First-principles data

Task: estimate the MS-PBEl result for C54 Ge2Ti (Fddd, no. 70) (ε_biax = +1% in the (100) plane).
Answer: volume 16.1 Å³ per atom
When unstrained Ge2Ti (Fddd) is measured, the volume is 15.97 Å³/atom (diffraction).